Calculated properties

formula, space group, system, theory, remark, volume [A^3/atom], measured
Au3InO2, R-3m, -, PBE+D3(BJ), -, 20, -
InB2N2Sb, Cm, -, PBEsol, -, 16, -
Ge-I, -, external pressure of 8 GPa, r2SCAN, -, 21, "Ge (Fd-3m) at ambient pressure: volume 22.63 Å³/atom (298 K, diffraction)"
TiZr3N4, R-3m, "(0001) biaxial strain, ε = -2%", PBEsol, -, 11, -
NiO2, Fd-3m, "(001) biaxial strain, ε = -2%", PBE, -, 10, -
MoWO5, Amm2, "(001) biaxial strain, ε = +2.4%", r2SCAN, -, 14, -
anatase-type ZrO2, -, -, PBEsol, doubtful, 14, ZrO2 (P21/c): volume 11.72 Å³/atom (diffraction)
Ga3P2N, Cmc21, +1.6% axial strain in the [001] direction, MACE-MPA-0 (machine-learned potential), -, 17, -
In2ZnSiO6, R-3, -, PBE, -, 11, -
CdPbSeTe, R3m, -, PBE, -, 29, -
La2CuAl, P4/mmm, -, vdW-DF-cx, -, 25, -
Ga2In2PSb3, Amm2, "(001) biaxial strain, ε = +1.6%", PBEsol, -, 30, -
Pb2HfTiO6, R3m, -, rSCAN, -, 13, -
L12-ordered Fe3Pt, -, -, LAK, -, 14, volume 14.49 Å³/atom (diffraction)
TiSiN2O, P21, -, LDA+U, -, 14, -
GaAlP2, P3m1, -, LDA, -, 20, -
CrB-type NiZr, -, external pressure of 5 GPa, PW91, -, 16, NiZr (Cmcm) at ambient pressure: volume 16.65 Å³/atom (diffraction)
Al3PAs2, I-4m2, +0.75% axial strain in the [100] direction, PET-MAD-S 1.6+D3(BJ) (machine-learned potential), -, 22, -
Zn5PbSeTe5, P3m1, -, PBE, -, 31, -
Fe2CoPd, P4/mmm, -, PET-OMat-S (machine-learned potential), -, 13, -
NbTiO4, P-421m, -, r2SCAN, doubtful, 11, -
TiHf3O8, Pmm2, -, PET-MAD-S 1.6 (machine-learned potential), -, 11, -
TiSiO4, Cmmm, -, PBE, -, 9, -
PbSiGe2, Pm, P1 order with 67% unlike pairs, PBE, -, 27, -
CdKCsSe2, P-4m2, -, LDA, -, 33, -
Ba3ZrHf2O9, P-3m1, -, SevenNet-0+D3(BJ) (machine-learned potential), -, 15, -
wurtzite GaP, P63mc, -, SevenNet-l3i5 (machine-learned potential), -, 21, GaP (F-43m): volume 20.24 Å³/atom (diffraction)
Ge3Sn, P3m1, -, PBE, -, 27, -
Hg3K2Ge2S8, C2, -, PBEsol, -, 26, "volume 25.76 Å³/atom (293 K, diffraction)"
Sc2I3Br3, R3, -, vdW-DF-cx, -, 32, -
Ti2SrBaO6, Fm-3m, -, PBEsol, -, 12, -
SeCl4, P212121, -, PBE+D3(BJ), -, 26, SeCl4 (C2/c): volume 27.18 Å³/atom (diffraction)